Calculated properties

Li3SbNi2O6 (C2/m), C2/m ordering, 56% unlike pairs by DFT-PBE -> largest spin moment on one atom 1.536 μB, energy relative to the C2/m order with 67% unlike pairs 38.41 meV/atom [observed: Li3SbNi2O6 (C2/m): ordered moment 1.62 μB (for Ni, low-temperature neutron powder diffraction)]
Ba5V2BiO10 (Cm) by PBE+U -> largest spin moment on one atom 1.830 μB
La2MnVO6 (R-3) by DFT-PBE -> largest spin moment on one atom 4.057 μB
RbCoAs3O9 (P1) by PBE+U -> largest spin moment on one atom 2.750 μB
Gd3PtAg3 (R-3) by PBE+U -> largest spin moment on one atom 6.960 μB
CuAlCr4S8 (F-43m) by PBE0 -> largest spin moment on one atom 3.114 μB [observed: ordered moment 2.2 μB (for Cr, 2 K, powder neutron diffraction)]
Cd2MnZnTe4 (Cm), uniaxial strain ε = +3% along [100] by rSCAN -> largest spin moment on one atom 4.274 μB
Pb2CrO4 (I41/acd) by PBE+U -> largest spin moment on one atom 2.670 μB
Cs2VPbI6 (Fm-3m) by DFT-PBE -> largest spin moment on one atom 2.561 μB
Mn2FeTaO6 (R3) by DFT (r2SCAN) -> largest spin moment on one atom 4.510 μB
Cu2CoSnS4 (Fmm2), uniaxial strain ε = +1% along [001] by DFT-PBE -> largest spin moment on one atom 2.078 μB, energy relative to the unstrained cell 0.313 meV/atom, uniaxial stress, positive in tension 0.493 GPa
LiCr2InF8 (I422), (001)-plane biaxial strain: +1.2% by DFT-PBE -> largest spin moment on one atom 3.658 μB, energy relative to the unstrained cell 0.742 meV/atom, mean in-plane stress, positive in tension 1.372 GPa
LiFePO4 (Fdd2) by PBE+D2 -> largest spin moment on one atom 3.295 μB [observed: LiFePO4 (olivine, orthorhombic, Pnma): ordered moment 4.09 μB (for Fe, quoted from earlier work)]
BaMoP2O8 (C2/m), +1.6% biaxial strain in the (001) plane, other dimensions held by DFT-PBEsol (remark: doubtful: differences from other cells or methods may come from unequal k-meshes, smearings or other settings) -> largest spin moment on one atom 1.664 μB [observed: unstrained BaMoP2O8 (monoclinic yavapaiite-type, C2/m): ordered moment 1.42 μB (for Mo, 1.5 K, neutron powder diffraction)]
Hf9Re4Fe (P63/mmc) by DFT-PBE -> largest spin moment on one atom 0.000 μB
ScNi6Al6 (Immm) by DFT-PBE -> largest spin moment on one atom 0.000 μB
PtFe6Ge2O9 (I-42m) by DFT (r2SCAN) -> largest spin moment on one atom 3.740 μB
La2TiInO6 (R-3) by SCAN -> largest spin moment on one atom 0.776 μB
Bi6Fe2Ti3O18 (Cm) by PBE+U -> largest spin moment on one atom 4.320 μB
CoNi3Mn4O12 (C2/m) by DFT (r2SCAN) -> largest spin moment on one atom 2.890 μB
RbMnSO4 (P21/c) by DFT (r2SCAN) -> largest spin moment on one atom 4.610 μB
La2MnGa10 (I4/mmm) by DFT-PBE -> largest spin moment on one atom 2.660 μB
MnBi2Se2Te2 (R3m), +1% biaxial strain in the (0001) plane by DFT-PBE -> largest spin moment on one atom 4.370 μB
Mn2SSe (R-3m), FM ordering by HSEsol -> largest spin moment on one atom 4.457 μB
Ag4FeNi3O8 (C2/m) by DFT (r2SCAN) -> largest spin moment on one atom 3.920 μB
EuIn2Si2 (P4mm), uniaxial strain ε = +2.4% along [001] by WC -> largest spin moment on one atom 6.762 μB
Cr2GeO4F2 (Pnma) by vdW-DF-C09 (remark: not the ground state) -> largest spin moment on one atom 2.755 μB
KAgFeO2 (Cccm) by DFT (r2SCAN) -> largest spin moment on one atom 3.790 μB
FePS3 (C2/m) by DFT (LDA) (remark: not the ground state) -> largest spin moment on one atom 3.241 μB [observed: ordered moment 4.52 μB (monoclinic layered, single crystal, for Fe, 2 K, single-crystal neutron diffraction)]
CaMnB3O7 (Cmme) by DFT (r2SCAN) -> largest spin moment on one atom 3.750 μB
FeCr2Ge2O8 (P21/c) by PBE+U -> largest spin moment on one atom 3.740 μB
Sr2MnReO6 (Fm-3m) by DFT (r2SCAN) -> largest spin moment on one atom 4.420 μB